First-principles data

At the DFT-HSE06 level, NaLaTi2O6 (sodium lanthanum titanate) (space group R32) shows a calculated minimum vertical gap between the valence and conduction bands of 3.71 eV.

According to r2SCAN+D4, Hf1 Te4 (space group P21/m) has a calculated minimum vertical gap between the valence and conduction bands of 0.53 eV.

At the DFT-HSE06 level, ordered W0.5Mo0.5O3 (space group P21/c) shows a calculated minimum vertical gap between the valence and conduction bands of 2.88 eV.

According to DFT-HSE06, CrV4MoO9 (space group P-3) has a calculated minimum vertical gap between the valence and conduction bands of 1.75 eV and a D_calc of 5.37 g cm⁻³.

According to DFT-HSE06, I1 K1 O6 Ti1 (space group P312) has a calculated minimum vertical gap between the valence and conduction bands of 3.99 eV and a calculated electronic band gap Eg with SOC included of 3.80 eV.

According to vdW-DF-cx, Br6 Ga2 Sr1 (space group R3) has a calculated minimum vertical gap between the valence and conduction bands of 3.06 eV.

At the DFT-HSE06 level, CaTi2O5 (space group Pbam) shows a calculated minimum vertical gap between the valence and conduction bands of 4.42 eV, a D_calc of 3.81 g cm⁻³ and an E_compound − E_competing phases of -2 meV atom⁻¹.

At the DFT-r2SCAN level, Ba12Br5F19 (space group P-62m) shows a calculated minimum vertical gap between the valence and conduction bands of 6.05 eV.

According to DFT-HSE06, Ca1 O8 Sr1 U2 (space group R-3m) has a calculated minimum vertical gap between the valence and conduction bands of 4.01 eV.

At the DFT-HSE06 level, Zn6GaZrTiO4N5 (space group Cc) shows a calculated minimum vertical gap between the valence and conduction bands of 3.10 eV and a D_calc of 5.48 g cm⁻³.

As measured, TiIrSb (F-43m) has a smallest direct gap of 2.4 eV (powder, diffuse reflectance). According to DFT-HSE06, half-Heusler TiIrSb (space group F-43m) has a calculated minimum vertical gap between the valence and conduction bands of 2.56 eV.

At the DFT-HSE06 level, O4 Sr3 Yb1 (space group Pm-3m) shows a calculated minimum vertical gap between the valence and conduction bands of 1.74 eV and a calculated electronic band gap Eg with SOC included of 1.13 eV.

At the DFT-HSE06 level, As1 Hf1 Rb1 Se1 (space group P21/m) shows a calculated minimum vertical gap between the valence and conduction bands of 0.99 eV and a calculated electronic band gap Eg with SOC included of 0.80 eV.

According to DFT-HSE06, BiCu2SbSe2S2 (space group Pmn21) has a calculated minimum vertical gap between the valence and conduction bands of 1.56 eV.

At the DFT-r2SCAN level, CrVO4-type indium orthophosphate (space group Cmcm) shows a calculated minimum vertical gap between the valence and conduction bands of 3.56 eV.

At the DFT-HSE06 level, Ba1 Ni1 O2 (space group Cmcm) shows a calculated minimum vertical gap between the valence and conduction bands of 2.62 eV and a calculated electronic band gap Eg with SOC included of 2.61 eV.

At the DFT-HSE06 level, Gd1 Li1 O4 Si1 (space group Pnma) shows a calculated minimum vertical gap between the valence and conduction bands of 6.73 eV.

According to DFT-HSE06, Ga1 In1 S2 Se1 (space group P-3m1) has a calculated minimum vertical gap between the valence and conduction bands of 1.98 eV.

According to DFT-HSE06, Ca2 O7 U2 (space group Fd-3m) has a calculated minimum vertical gap between the valence and conduction bands of 3.01 eV.

According to DFT-HSE06, Ba1 N4 Si2 Sr1 (space group Cmc21) has a calculated minimum vertical gap between the valence and conduction bands of 4.18 eV.

At the DFT-r2SCAN level, Ba2 O8 Sn3 (space group C2/m) shows a calculated minimum vertical gap between the valence and conduction bands of 3.37 eV.

At the DFT-HSE06 level, Cu1 Ga1 Hg2 S4 (space group I-4) shows a calculated minimum vertical gap between the valence and conduction bands of 1.02 eV, a calculated electronic band gap Eg with SOC included of 1.01 eV, a D_calc of 6.21 g cm⁻³ and an E_compound − E_competing phases of 7 meV atom⁻¹.

According to DFT-HSE06, skutterudite Sn3Ir2S3 has a calculated minimum vertical gap between the valence and conduction bands of 1.37 eV.

According to DFT-HSE06, F1 I13 Nb6 (space group C2221) has a calculated minimum vertical gap between the valence and conduction bands of 0.97 eV and a calculated electronic band gap Eg with SOC included of 0.97 eV.

According to DFT-HSE06, Al3 Br2 Li5 Se6 (space group I-43m) has a calculated minimum vertical gap between the valence and conduction bands of 4.40 eV.

At the DFT-HSE06 level, SrBe2As2 (space group I4/mmm) shows a calculated minimum vertical gap between the valence and conduction bands of 1.40 eV and a calculated electronic band gap Eg with SOC included of 1.14 eV.

At the DFT-HSE06 level, Gd1 La3 O24 W6 (space group P1) shows a calculated minimum vertical gap between the valence and conduction bands of 5.40 eV.

According to DFT-HSE06, Tl3GaTe4 (space group I-42m) has a calculated minimum vertical gap between the valence and conduction bands of 0.85 eV and a calculated electronic band gap Eg with SOC included of 0.28 eV.

According to DFT-HSE06, ordered Ge0.75Si0.25 (space group P-4m2) has a calculated minimum vertical gap between the valence and conduction bands of 1.17 eV.

At the DFT-HSE06 level, Hg1 O1 S1 (space group R-3m) shows a calculated minimum vertical gap between the valence and conduction bands of 3.11 eV.

When PbHfO3 (Pbam) is measured, the band gap is 3.4 eV (perovskite, optical measurement). At the DFT-HSE06 level, orthorhombic lead hafnium oxide (space group Pbam) shows a calculated minimum vertical gap between the valence and conduction bands of 3.75 eV and a calculated electronic band gap Eg with SOC included of 3.45 eV.

According to DFT-HSE06, CsLuO2 (space group P63/mmc) has a calculated minimum vertical gap between the valence and conduction bands of 4.43 eV and a calculated electronic band gap Eg with SOC included of 4.01 eV.